DFT results

formula, symmetry, case, functional, remark, result, measured
wurtzite zinc monoselenide, -, -, PBEsol, -, density 5.345 g/cm^3; average distance from each atom to its closest neighbor 2.441 Å; unit-cell parameter a 3.980 Å; length of lattice vector c 6.540 Å; shortest distance between zinc and a neighbouring atom 2.441 Å, "density 5.266 g/cm³ (wurtzite), a = 4, c = 6.54 Å (hexagonal)"
GeC, R-3m, -, GFN1-xTB (tight binding), -, conduction-band effective mass 0.15 m₀, -
SnSiO4, Cmmm, -, PBEsol, -, formation energy -2.12 eV atom⁻¹, -
zinc-blende cadmium(II) telluride, -, at 2 GPa, PBEsol, -, average volume per atom 32.8 Å^3/atom, CdTe (F-43m) at ambient pressure: volume 34.01 Å³/atom (diffraction)
Hg2STe, P3m1, -, PET-OMAD-S (machine-learned potential), -, average volume per atom 29.9 Å^3/atom, -
rock-salt titanium(IV) carbide, Fm-3m, -, PBEsol, -, "C44 175.0 GPa; Drude ħω_p (rms average over x, y and z) 3.610 eV; product of resistivity and electron mean free path, averaged over directions 23.39 10⁻¹⁶ Ω m²; Poisson's ratio (Hill) 0.212; vL (polycrystal) 10.20 km/s; speed of sound (shear waves, polycrystal) 6.164 km/s", "C44 178 GPa (single crystal, 298 K), Poisson's ratio 0.184, longitudinal speed of sound 10.09 km/s (ceramic, 96% dense, pulse-echo ultrasonic), transverse speed of sound 6.1 km/s (ceramic, 96% dense, pulse-echo ultrasonic)"
SrGaSnH, P3m1, +4.5% uniaxial strain along [0001], r2SCAN, -, average volume per atom 22.9 Å^3/atom, unstrained SrGaSnH (P3m1): volume 22.59 Å³/atom (diffraction)
ZrNbMo2, Fm-3m, -, MACE-MPA-0 (machine-learned potential), -, "vL (polycrystal) 5.237 km/s; speed of sound (shear waves, polycrystal) 1.692 km/s; Debye temperature ΘD from the average sound velocity 219.3 K", -
CsAu (caesium auride), Pm-3m, -2.4% biaxial strain in the (110) plane, SevenNet-0 (machine-learned potential), -, total energy per atom referenced to zero strain 3.309 meV/atom; average in-plane stress (σxx + σyy)/2 (tensile > 0) -0.566 GPa, -
InGaNAs, R3m, -, LDA, doubtful, average Fermi velocity 3.788 10⁵ m/s, -
alpha-sodium azide, -, -, WC, -, average volume per atom 14.6 Å^3/atom, -
LaAs, Fm-3m, on the lattice of LaP, PBE, doubtful, density of electronic states g(E) within roughly 0.2 eV on either side of the Fermi level 0.106 states/eV per atom, -